Calculated properties

Crystal & Space group & Case & Functional & Remark & Bulk modulus [GPa] & experimental value \\
\hline
Y2ReRu2 & Immm & - & DFT (r2SCAN) & - & 149 & - \\
CaNi$_{2}$Pd$_{2}$Al$_{6}$ & Amm2, orthorhombic & - & PET-OMat-S (machine-learned potential) & - & 108 & - \\
RbLiCuSe$_{2}$ & I$\bar{4}$m2, tetragonal & - & DFT (PBEsol) & - & 31 & - \\
stannite-type Cu$_{2}$MnGeSe$_{4}$ & - & - & PET-OMat-S (machine-learned potential) & - & 58 & - \\
CsAgCdS$_{2}$ & I$\bar{4}$m2, tetragonal & - & SevenNet-0 (machine-learned potential) & - & 21 & - \\
Ir8Li3MgGe4 & I4/mmm & - & DFT (PBEsol) & - & 193 & - \\
BaTlO3 & Pm-3m & - & DFT (PBEsol) & - & 106 & - \\
VW$_{3}$ & Immm, orthorhombic & - & SevenNet-l3i5 (machine-learned potential) & - & 294 & - \\
Ti$_{6}$NiAs$_{2}$ & P$\bar{6}$2m, hexagonal & - & SevenNet-l3i5 (machine-learned potential) & - & 117 & - \\
HgZn4S5 & I-4 & - & PET-OMat-S+D3(BJ) (machine-learned potential) & - & 72 & - \\
FePdNi & I4mm, tetragonal & - & MACE-MPA-0 (machine-learned potential) & - & 169 & - \\
Nb$_{5}$Se$_{2}$ & I4/mmm, tetragonal & - & GFN1-xTB (tight binding) & doubtful: it relaxed to a cell whose proportions differ from the given one's by over 8% & 82 & - \\
K$_{2}$BiRuO$_{6}$ & Fm$\bar{3}$m, cubic & in the K$_{2}$NbRuO$_{6}$ lattice & DFT (PBEsol) & - & 202 & - \\
barium titanium sulfide (BaTiS$_{3}$) & Pm$\bar{3}$m, cubic & - & DFT (r2SCAN) & - & 80 & BaTiS3 (P63/mmc): bulk modulus = 55.4 GPa (powder, synchrotron XRD in a diamond anvil cell) \\
LiSc$_{2}$NbO$_{6}$ & R3, rhombohedral & - & MACE-MPA-0 (machine-learned potential) & - & 92 & - \\
La2NiS4 & Fmmm & - & DFT (PBEsol) & - & 92 & - \\
Cs2BaZn2Se4 & C2/m & - & DFT (r2SCAN) & - & 19 & - \\
C6H18N8O6Te2 & P-1 & - & rVV10 & - & 15 & - \\
Mo$_{3}$Rh$_{2}$Ni & P$\bar{6}$m2, hexagonal & - & hybrid DFT (HSE06) & - & 277 & - \\
YInSe$_{3}$ & R3m, rhombohedral & - & rev-vdW-DF2 & - & 34 & - \\
TiWS$_{3}$Se & R3m, rhombohedral & - & r2SCAN+D3(BJ) & - & 54 & - \\
Ti3MoAl2 & P4/mmm & - & PET-OMat-S (machine-learned potential) & - & 122 & - \\
HfNb$_{3}$Pt$_{8}$ & Immm, orthorhombic & - & SevenNet-l3i5 (machine-learned potential) & - & 223 & - \\
Cu$_{2}$ZnBr$_{2}$I$_{2}$ & P1, triclinic & - & PET-MAD-S 1.6 (machine-learned potential) & - & 26 & - \\